Computed values

Sr4PbTe5 (I4/mmm) by GW (G0W0@HSE06) → calculated Eg 2.13 eV
SrYCuS3 (Cmcm, #63) by HSE06 → calculated Eg 2.28 eV
Ta2NbAsP2 (Amm2, #38), -2% uniaxial strain along [001] by HSE06 → calculated Eg 0.00 eV
AgCuSc2Se4 (I-42m, #121), +0.75% uniaxial strain along [001] by HISS+SOC → calculated Eg 2.65 eV
L12 TiIr3 (Pm-3m, #221), +2% biaxial strain in the (001) plane by HSE06 → calculated Eg 0.00 eV
Ti6Ga2BC (C2/m, #12) by HSE12 → calculated Eg 0.00 eV
SrPdCuGe2 (I-4m2, #119), at 12 GPa by HSE06 → calculated Eg 0.00 eV
cubic perovskite BaMoO3 (Pm-3m), -1% uniaxial strain along [111] by SG4 → calculated Eg 0.00 eV
Nb5Ag (Cmmm, #65) by HSE06 → calculated Eg 0.00 eV
CsRbAgSb (Ama2, #40), +1.5% biaxial strain in the (001) plane by HSE06 → calculated Eg 1.70 eV
In4NPSbAs (I-4, #82) by HSE06 → calculated Eg 0.26 eV
Ta2O5 (C2/m, #12), +2% biaxial strain in the (100) plane, other dimensions held by AM05 → calculated Eg 3.01 eV [lab value: unstrained Ta2O5 (phase not stated): band gap 4.2 eV (300 K)]
Ga3Al2P3Sb2 (R3m, #160) by HSEsol → calculated Eg 0.34 eV
Ga2Al2As2PSb (P2) by HISS → calculated Eg 1.44 eV
PdPt5Ag2 (Immm), +1.6% uniaxial strain along [001] by HSE06 → calculated Eg 0.00 eV
BaNi2As2 (I4/mmm, #139), on the lattice of BaRu2As2 by HSE06 → calculated Eg 0.00 eV [lab value: unstrained BaNi2As2 (I4/mmm): band gap 0 eV (metallic, no gap)]